Computed values

Within r2SCAN meta-GGA, YAlO3 (space group P63cm) is found to have a calculated least direct gap of 4.69 eV. Interstitial H in NiAlGe (space group F-43m) was studied in r2SCAN meta-GGA, where its binding energy of one added H atom equals -0.77 eV, its volume that one added H atom takes up equals 3.2 Å³ and its change of the cell's net moment with one H atom added equals 0.00 μB. KO6PtRuSr (space group P21/m) was studied in HSE06 hybrid DFT, where its calculated least direct gap equals 2.44 eV. Measurements on InAsO4 (phase not stated) find a formation enthalpy of -1.69 eV/atom (298 K). Within r2SCAN+rVV10, InAsO4 (space group Cmcm) is found to have an energy of formation of -1.64 eV per atom. Within r2SCAN meta-GGA, the molybdenum gallium boride Mo3GaB3 (space group Cmcm) is found to have an energy of formation of -0.42 eV per atom. When K2MoO4 (C2/m) is measured, the volume is 18.21 Å³/atom (diffraction). the potassium molybdenum oxide K2MoO4 (space group Fd-3m) was studied in r2SCAN meta-GGA, where its volume equals 17.4 Å³ per atom. CuBe4BTe6 (space group C222) was studied in r2SCAN+rVV10, where its energy of formation equals -0.25 eV per atom. Within r2SCAN meta-GGA, NbOs (space group P4/mmm) is found to have a density of 14.66 g/cm³, an energy above competing phases of 77 meV/atom, a cohesive energy of 7.45 eV/atom and a states at Fermi level of 0.97 per eV per atom. Sc2Cr3O12 (space group P-1) was studied in HSE06 hybrid DFT, where its calculated band gap equals 3.74 eV. Within r2SCAN meta-GGA, YZr2VO8 (space group I-4) is found to have a surface energy of the lowest termination of (001) of 1.41 J/m². Within r2SCAN meta-GGA, Ba2Ga2O12Sr2TeTi (space group R-3m) is found to have an electronic permittivity by r2SCAN of 4.52. the scandium niobium silicide Sc2NbSi2 (space group P4/mbm) was studied in r2SCAN meta-GGA, where its largest atomic moment equals 0.83 μB, its magnetisation equals 0.00 T, its size of the spin polarisation at Fermi level equals 0.00 % and its lead of parallel spins over the best other order equals -47 meV per magnetic atom.